First-principles data

At the DFT-PBEsol level, CoPt3 [Pm-3m] shows an average volume per atom of 14 Å³ per atom. Experimentally, it has a volume of 14.06 Å³/atom (diffraction).
According to SevenNet-l3i5 (machine-learned potential), tetragonal Sr2ZnF6 [I4/mmm, tetragonal] (remark: without LO-TO splitting) has a highest phonon wavenumber at q = 0 (without LO–TO splitting) of 454 cm^-1.